Computed values

AgTaO3 (R-3c) was studied in r²SCAN, where its volume equals 12.1 Å³/atom. Experiment gives AgTaO3 (R3c) a volume of 12.10 Å³/atom (diffraction).
B2 CoGa (Pm-3m) (NM calculation) was studied in r²SCAN, where its volume equals 11.5 Å³/atom. As measured, CoGa (Pm-3m) has a volume of 11.98 Å³/atom (diffraction).
Within r²SCAN, SrRh3P2 (C2/m) is found to have a volume of 16.1 Å³/atom.
Within r²SCAN, Cs3PO4 (Pnma) is found to have a volume of 22.1 Å³/atom.
La3SnO6 (R-3) was studied in r²SCAN, where its volume equals 17.5 Å³/atom.
Sn6SiO8 (P63mc) was studied in r²SCAN, where its volume equals 18.4 Å³/atom. Experiment gives it a volume of 18.77 Å³/atom (diffraction).
CaAg2Au (I4/mmm) was studied in r²SCAN, where its volume equals 19.9 Å³/atom.
La2RhAl4Si2 (I4/mmm) was studied in r²SCAN, where its volume equals 20.4 Å³/atom.